Computed values

compound  space group  case  observed  functional  remark  result
Li2GeF6  P42/mnm  O on F's site, site 4f at 0.28 0.28 0  -  r2SCAN with HSE06 band edges  -  ZPL energy for hole capture by the -1 charge state 4.66 eV; d_FC (hole capture, initial charge state -1) 1.90 eV; mean phonon energy E_ph for capture of a hole by the -1 charge state 68 meV; Huang–Rhys factor S (lower bound, hole capture, q = -1) 27.9; classical barrier height E_b for nonradiative h⁺ capture at q = -1 1.01 eV; photoluminescence peak energy for radiative recombination of a valence-band hole with the defect in charge state -1 2.76 eV
Al$_3$N$_4$Y  Cm, monoclinic  Mn on the Y site  -  r2SCAN with HSE06 band edges  Its formation energy is below zero at every Fermi level, so either the crystal takes up this defect in bulk, or a competing phase that would limit it isn't listed  (+1/+2) level relative to the valence band maximum 1.09 eV; (+1/+2) level's depth below the conduction band minimum 2.61 eV; (0/+1) level relative to the valence band maximum 1.78 eV; donor ionization energy (0/+1) 1.93 eV; acceptor ionization energy (−1/0) 2.44 eV; (−1/0) level's depth below the conduction band minimum 1.27 eV
Sn2TeSe6  C2/m, #12  Er incorporated on the Te sublattice, at the chemical potential limit most favorable to the defect  -  r2SCAN+rVV10 with HSE06 band edges  -  midgap formation energy 0.63 eV
PtS2  R-3m  interstitial H  -  HSE06  -  (0/+1) level relative to the valence band maximum 1.15 eV; donor ionization energy (0/+1) 0.61 eV; acceptor ionization energy (−1/0) 1.47 eV; (−1/0) level's depth below the conduction band minimum 0.29 eV
ordered Mg0.5Zn0.5Se  P3m1  Se_Zn defect  -  r2SCAN+rVV10 with HSE06 band edges  further charges may be stable  (+1/+2) level relative to the valence band maximum 0.30 eV; (+1/+2) level's depth below the conduction band minimum 2.48 eV; (0/+1) level relative to the valence band maximum 0.75 eV; donor ionization energy (0/+1) 2.02 eV; (−2/0) level relative to the valence band maximum 1.95 eV; (−2/0) level's depth below the conduction band minimum 0.83 eV
IrTe2 (iridium ditelluride)  C2/m  (20-1) surface, Te-terminated, with Te and Ir beneath  IrTe2 (P-3m1): work function = 5.3 eV (single crystal, (001) face, 298 K, photoemission secondary-electron edge)  r2SCAN  -  vacuum work function 5.1 eV
Mg2Pt  I4/mcm  (100) surface, terminated by half a plane of Pt, with Mg beneath  -  r2SCAN  -  vacuum work function 4.0 eV
Zr5GaSn3  P63/mcm  (10-11) surface, ending in half a plane of Zr2Ga over Sn  -  r2SCAN  -  E_surf 1.8 J/m2
EuCl2 (europium dichloride)  Pnma  (100) surface, Cl-terminated, with Cl and 2 Eu beneath, from the bulk band edges  -  r2SCAN+rVV10  -  electron affinity 2.7 eV
BaMg2PtAg  I4mm  (101) surface, Ba-terminated, with Mg beneath  -  r2SCAN  -  vacuum work function 2.1 eV
c-silicon  -  Al_Si-Ga_Si complex  -  HSE06  -  acceptor ionization energy (−1/0) 0.48 eV; (−1/0) level's depth below the conduction band minimum 0.66 eV; (−2/−1) level relative to the valence band maximum 0.95 eV; (−2/−1) level's depth below the conduction band minimum 0.19 eV
C8H10BaN2O7  C2/c  (11-1) surface, terminated by H2O (out of CH4O2N), with CH, C (out of CO), O (out of CO), H, BaCO, CH2ON (out of CH4O2N) and CON beneath, from the bulk band edges  -  r2SCAN+rVV10  -  ionization potential (IP) 6.1 eV
CaZnO2  Pna21  (110) surface, Ca-terminated, with O and Zn beneath, from the bulk band edges  -  r2SCAN  -  ionization potential (IP) 4.8 eV
ordered Zr0.5Ti0.5O2  P2/c  Nb_Ti defect  -  r2SCAN with HSE06 band edges  further charges may be stable  ZPL energy for hole capture by the 0 charge state 3.91 eV; d_FC (hole capture, initial charge state 0) 0.63 eV; mean phonon energy E_ph for capture of a hole by the 0 charge state 83 meV; Huang–Rhys factor S (lower bound, hole capture, q = 0) 7.6; classical barrier height E_b for nonradiative h⁺ capture at q = 0 4.22 eV; photoluminescence peak energy for radiative recombination of a valence-band hole with the defect in charge state 0 3.27 eV
SrTeSe2  Pm  Sb on Se's site, site 2c at -0.01 0.25 0.65, in the growth that favours it most  -  r2SCAN+rVV10 with HSE06 band edges  further charges may be stable  E_f(q = -1, E_F = E_VBM) 2.18 eV
AsSe2  C2  O_Se defect, site 4c at 0.2 0.38 0.35, in the growth that favours it most  -  r2SCAN+rVV10 with HSE06 band edges  -  midgap formation energy 0.54 eV